compound & space group & case & functional & result & measured \\
\hline
PdGe & Cmcm & - & PBEsol & cell volume per atom 16.6 Å3/atom & PdGe (Pnma): volume = 15.75 Å³/atom (diffraction) \\
Fe$_{3}$MnB$_{4}$ & Pmm2 & - & PET-OMat-S (machine-learned potential) & lowest Γ-point phonon frequency excluding acoustic modes (imaginary reported as negative) 185.7 cm⁻¹ & - \\
C$_{6}$Cl$_{4}$S$_{4}$ & P2$_{1}$/c & +2.4% uniaxial strain along [001], other dimensions held & DD-r2SCANH & calculated E$_{g}$ (direct) 3.266 eV & - \\
orthorhombic SiS$_{2}$ & - & +2% uniaxial strain along [001] & MACE-MPA-0+D3(BJ) (machine-learned potential) & E$_{strained}$ − E$_{unstrained}$ 3.529 meV/atom; uniaxial stress (tension positive) 2.328 GPa & - \\
BiFeO$_{4}$ & I4$_{1}$/a & at 1.5 GPa & PBEsol & cell volume per atom 12.2 Å3/atom & - \\
PdPt$_{3}$S$_{8}$ & R$\bar{3}$m & - & rMS-RPBEl & electron effective mass m* 0.40 m0 & - \\
PdNi2AgIn6 & Pm & - & SG4 & near-Fermi-level density of states (DOS, window half-width ≈ 0.2 eV) 0.269 states/eV per atom & - \\
AlZn$_{7}$Eu$_{2}$ & P$\bar{4}$m2 & +2% uniaxial strain along [110], other dimensions held & r2SCAN & spin polarization near E$_{F}$ 47.05 %; largest on-site spin moment 6.847 μB; E$_{strained}$ − E$_{unstrained}$ 2.111 meV/atom; uniaxial stress (tension positive) 1.742 GPa & - \\